Computed values

r2SCAN+rVV10 run on xenotime YPO4 [I41/amd], (100) surface finished: γ_surf = 0.92 J/m2
r2SCAN+rVV10 run on Cu3In2Sb4 [P3, trigonal] finished: atomic volume = 25.6 Å^3/atom
r2SCAN run on Mo11Si5 [Fmm2, orthorhombic], NM calculation finished: calculated energy gap = 0.00 eV
r2SCAN+rVV10 run on BiRhRuO6 [P1] finished: site magnetic moment (max.) = 1.28 Bohr magnetons, magnetization = 0.08 T, abs(P(EF)) = 31 %
PBEsol run on CuAu-I-type MnRh finished: atomic volume = 12.7 Å^3/atom [measured: volume = 13.75 Å³/atom (diffraction)]
r2SCAN+rVV10 run on In2SiS5 [P2_1/c, monoclinic] finished: calculated minimum direct band gap = 2.11 eV
r2SCAN run on TlGeSe3 [Cc, monoclinic] finished: atomic volume = 30.8 Å^3/atom
r2SCAN+rVV10 run on B3 magnesium telluride finished: shear modulus G = 13 GPa, Young's modulus E = 36 GPa
r2SCAN run on CsGaTe2 [C2/c, monoclinic] finished: calculated minimum direct band gap = 1.95 eV, calculated band gap in the presence of spin-orbit coupling = 1.67 eV
r2SCAN run on In2GeO2 [Immm, orthorhombic] finished: theoretical density = 6.00 g/cm3, E_compound − E_competing phases = 318 meV per atom, energy of cohesion = 3.79 eV/atom, density of states at the Fermi level = 0.35 per eV per atom
r2SCAN run on CoPd3Ge2 [P-62m, hexagonal] finished: calculated energy gap = 0.00 eV
r2SCAN run on Nb12Mn3Sn (201) surface [Fm-3, cubic] finished: γ_surf = 2.34 J/m2
r2SCAN+rVV10 run on La2YRhO6 [C2/c, monoclinic] finished: atomic volume = 15.0 Å^3/atom
r2SCAN run on GaNbO3 [P21/c] finished: enthalpy of formation = -2.34 eV/atom
r2SCAN run on YB3O6 (yttrium metaborate) [Ibam, orthorhombic] finished: atomic volume = 9.8 Å^3/atom
HSE06 with spin-orbit coupling run on chalcopyrite-type zinc germanium phosphide finished: calculated energy gap = 1.87 eV [measured: band gap = 2.0 eV (single crystal, absorption edge and electroreflectance)]